Task: estimate the SevenNet-l3i5 (machine-learned potential) result for CsNaLaRuO6 in F-43m, No. 216.
Answer: V/N 16.2 A^3/atom

Task: estimate the PBEsol result for Mn2CrCo6Ge3 in C2/m, No. 12.
Answer: V/N 11.5 A^3/atom

Q: What does r2SCAN give for CsAuTe in Pmma, No. 51?
A: The V/N is 41.0 A^3/atom.
Measurements on it find a volume of 39.55 Å³/atom (diffraction).

Task: estimate the r2SCAN+D3(BJ) result for Hf4TeS3H4Br4 in R3m, No. 160.
Answer: V/N 18.7 A^3/atom

Q: What does r2SCAN give for Cu3PtCo4O8 in R-3m?
A: The V/N is 9.9 A^3/atom.

Q: What does HSE06+D3 give for Bi2TeSe3Cl8 in P1, No. 1?
A: The V/N is 32.1 A^3/atom.

Q: What does r2SCAN give for CoCuAl in I4mm?
A: The V/N is 11.6 A^3/atom.

Task: estimate the r2SCAN result for Ca2Ag in I4/mcm, No. 140.
Answer: V/N 31.1 A^3/atom